According to hybrid DFT (HSE06), trigonal RbNa$_{2}$In(PO$_{4}$)$_{2}$ in P$\bar{3}$, no. 147 has a theoretical band gap of 5.75 eV.

According to G0W0 with spin-orbit coupling, K2Sr8Te9 in P2/m has a theoretical band gap of 2.40 eV.

As measured, HgTe (F-43m) has a band gap of 0.0 eV (300 K). According to DFT (LDA), cubic HgTe (mercuric telluride) in F$\bar{4}$3m, no. 216 has a theoretical band gap of 0.00 eV.

At the hybrid DFT (HSE06) level, monoclinic Mo$_{4}$SbTe$_{7}$ in C2/m, no. 12 shows a theoretical band gap of 0.00 eV.

According to DFT (r2SCAN), cubic Sc$_{8}$Pt$_{24}$B in Pm$\bar{3}$m, no. 221 has a theoretical band gap of 0.00 eV.

Experiment gives CuTaN2 (delafossite, R-3m) a band gap of 1.5 eV (powder, diffuse reflectance). At the HSE06+D3 level, tetragonal CuTaN$_{2}$ (copper tantalum nitride) in I$\bar{4}$2d, no. 122 shows a theoretical band gap of 1.16 eV.

According to optB86b-vdW, orthorhombic BiO(NO$_{3}$) (bismuthyl nitrate) in Cmme, no. 67 has a theoretical band gap of 1.57 eV.

According to hybrid DFT (HSE06), tetragonal Cs$_{2}$HfSBr$_{4}$ in P4/mmm, no. 123 has a theoretical band gap of 3.41 eV.

According to hybrid DFT (HSE06), trigonal NaGe$_{10}$MoTe$_{8}$Se$_{4}$ in P3m1, no. 156 has a theoretical band gap of 0.69 eV.

At the hybrid DFT (HSE06) level, In3As5O12 in I-43m shows a theoretical band gap of 3.71 eV.

According to HSEsol, tetragonal PbMg$_{3}$Cd$_{4}$Zn$_{8}$Se$_{16}$ in P$\bar{4}$m2, no. 115 has a theoretical band gap of 1.03 eV.

At the DFT (r2SCAN) level, tetragonal HfZrOs$_{2}$Ir$_{2}$Al$_{2}$ in P$\bar{4}$m2, no. 115 shows a theoretical band gap of 0.53 eV.